As measured, SiP2O7 (P63) has a volume of 11.48 Å³/atom (diffraction). We ran r²SCAN on monoclinic SiP2O7 (silicon pyrophosphate) (space group P2_1/c) and found that its mean atomic volume is 9 Å³ per atom.